Simulation summary

DFT-r2SCAN run on PbSc2HfO6 (R3) (remark: without LO-TO splitting) finished: top optical phonon = 670 cm⁻¹
SOGGA run on chalcopyrite CuInS2 (I-42d) (remark: without LO-TO splitting) finished: top optical phonon = 324 cm⁻¹ [measured: highest zone-centre phonon = 328 cm⁻¹ (infrared spectroscopy)]
GAM run on LuAl (Pm-3m) (remark: without LO-TO splitting) finished: top optical phonon = 280 cm⁻¹
DFT-r2SCAN run on CdCaBaP2 (Cmc2_1) (remark: without LO-TO splitting) finished: top optical phonon = 274 cm⁻¹
DFT-r2SCAN run on Hg2Cd4STe5 (P3m1), +2% biaxial strain in the (0001) plane, other dimensions held (remark: without LO-TO splitting) finished: top optical phonon = 252 cm⁻¹
DFT-PBEsol run on alpha-PbO2-type GeO2 (Pbcn), +4.5% shear strain between [010] and [100] (remark: without LO-TO splitting) finished: top optical phonon = 793 cm⁻¹ [measured: unstrained GeO2 (rutile, P42/mnm): highest zone-centre phonon = 870 cm⁻¹ (single crystal, nonpolarized backscattering Raman)]
MACE-MPA-0 (machine-learned potential) run on KGeO6I (P312) (remark: without LO-TO splitting) finished: top optical phonon = 656 cm⁻¹
PET-OMAD-S (machine-learned potential) run on In7N3Sb4 (R3), at 4 GPa (remark: without LO-TO splitting) finished: top optical phonon = 526 cm⁻¹
optPBE-vdW run on SnHgCu2S4 (I-42m), -2.4% uniaxial strain along [100] (remark: without LO-TO splitting) finished: top optical phonon = 316 cm⁻¹
PET-OMAD-S (machine-learned potential) run on Ca4GeSe5 (I4) (remark: without LO-TO splitting) finished: top optical phonon = 204 cm⁻¹
DFT-r2SCAN run on orthorhombic TiBaO3, +1.5% shear strain between [001] and [010] (remark: without LO-TO splitting) finished: top optical phonon = 546 cm⁻¹ [measured: unstrained TiBaO3 (Amm2): highest zone-centre phonon = 532 cm⁻¹ (Raman scattering)]
MACE-MPA-0+D3(BJ) (machine-learned potential) run on Sr4PBiO (I4mm) (remark: without LO-TO splitting) finished: top optical phonon = 302 cm⁻¹
rVV10 run on HCl (Cmc2_1), at 1 GPa (remark: without LO-TO splitting) finished: top optical phonon = 2509 cm⁻¹ [measured: HCl (Cmc21) at ambient pressure: highest zone-centre phonon = 2748 cm⁻¹ (77 K, vibrational spectroscopy)]
DFT-r2SCAN run on AgAl3 (Pmmm), on the lattice of NiAl3 (remark: without LO-TO splitting) finished: top optical phonon = 431 cm⁻¹
DFT-r2SCAN run on GaNbBr6 (R-3) (remark: without LO-TO splitting) finished: top optical phonon = 210 cm⁻¹
BEEF-vdW run on beta-KrF2 (P4_2/mnm), at 1.5 GPa (remark: without LO-TO splitting) finished: top optical phonon = 505 cm⁻¹
DFT-r2SCAN run on chalcopyrite CdGeP2 (I-42d), -0.5% uniaxial strain along [001] (remark: without LO-TO splitting) finished: top optical phonon = 384 cm⁻¹
DFT-r2SCAN run on Ge3Sn6C (R3m) (remark: without LO-TO splitting) finished: top optical phonon = 532 cm⁻¹
DFT-r2SCAN run on AgPdY2 (P4/mmm), +2% biaxial strain in the (110) plane (remark: without LO-TO splitting) finished: top optical phonon = 164 cm⁻¹
rVV10 run on Pb2MnI6 (P-31m) (remark: without LO-TO splitting) finished: top optical phonon = 127 cm⁻¹
rVV10 run on orpiment (As2S3) (P21/c) (remark: without LO-TO splitting) finished: top optical phonon = 369 cm⁻¹
DFT-PBEsol run on In3B2As5 (R3m) (remark: without LO-TO splitting) finished: top optical phonon = 635 cm⁻¹
DFT-HSE06 run on SrCsH2F (P4/mmm), at 1.5 GPa (remark: without LO-TO splitting) finished: top optical phonon = 1129 cm⁻¹
DFT-PBEsol run on SrS (R3m) (remark: without LO-TO splitting) finished: top optical phonon = 259 cm⁻¹